Calculated properties

## AgCo2O4 (space group C2/m)
HSE results
energy of formation: -0.89 eV per atom

## MnIrB (space group No. 6)
r²SCAN results
density: 12.38 g/cm³
energy above competing phases: 61 meV/atom
cohesive energy: 5.90 eV/atom
states at Fermi level: 0.34 per eV per atom

## LiCrO2 (lithium chromium oxide) (space group No. 15)
r2SCAN+U results
volume: 8.5 Å³ per atom
experiment: LiCrO2 (R-3m): volume 8.76 Å³/atom (diffraction)

## WCuSi2 (space group No. 11)
r²SCAN results
net moment: 0.00 μB per atom

## CaMg8Tc(CN2)10 (space group No. 164), double counting: fixed, bands: pbesol, kelvin: 600
PBEsol+DMFT at 600 K with a fixed double counting results
magnetic ions' share of the states at the poorer edge of the gap by DMFT, taken as 0 if there is no gap or a wide band sets it: 0.00 %

## Th2Fe9Si(01-12) (space group No. 156)
r²SCAN results
surface energy: 1.97 J/m²

## SrMo2O4 (space group P21/m)
r²SCAN results
net moment: 0.00 μB per atom

## Sc3AsSe6 (space group No. 8)
r2SCAN+rVV10 results
energy of formation: -1.41 eV per atom

## GeS2 (space group I-42d)
r²SCAN results
volume: 24.2 Å³ per atom
experiment: volume 22.88 Å³/atom (diffraction)

## Ta3CoB4 (space group No. 62)
r²SCAN results
theoretical band gap: 0.00 eV

## Fe2(S2)(SO4)2·22H2O (space group No. 2)
r2SCAN+rVV10 results
largest atomic moment: 3.79 μB
magnetisation: 0.00 T
lead of parallel spins over the best other order: -67.6 meV per magnetic atom

## Ca2SnI3 (space group No. 164)
r2SCAN+rVV10 results
energy of formation: -1.52 eV per atom